First-principles data

Within GW (G0W0 from PBE), PbSnBr6 (P312) is found to have a theoretical band gap of 3.21 eV.
Within DFT (PBE), arsenopyrite-type RuSbS (ε_[010] = +0.75%, uniaxial) is found to have a theoretical Eg (direct) of 1.104 eV.
In2GaAl3P6 (Cm) (-2% uniaxial strain along [010]) was studied in DFT (PBEsol), where its cell parameter a equals 20.70 Å, its length of lattice vector b equals 3.880 Å, its unit cell dimension c equals 6.909 Å, its D_calc equals 3.605 g cm⁻³, its average nearest-neighbor distance equals 2.381 Å and its shortest center-to-vertex distance in the Ga coordination polyhedron equals 2.334 Å.
cobalt (#225) was studied in DFT (LDA), where its mean atomic volume equals 10.1 Å3/atom. Measurements on it find a volume of 11.13 Å³/atom (291 K, diffraction).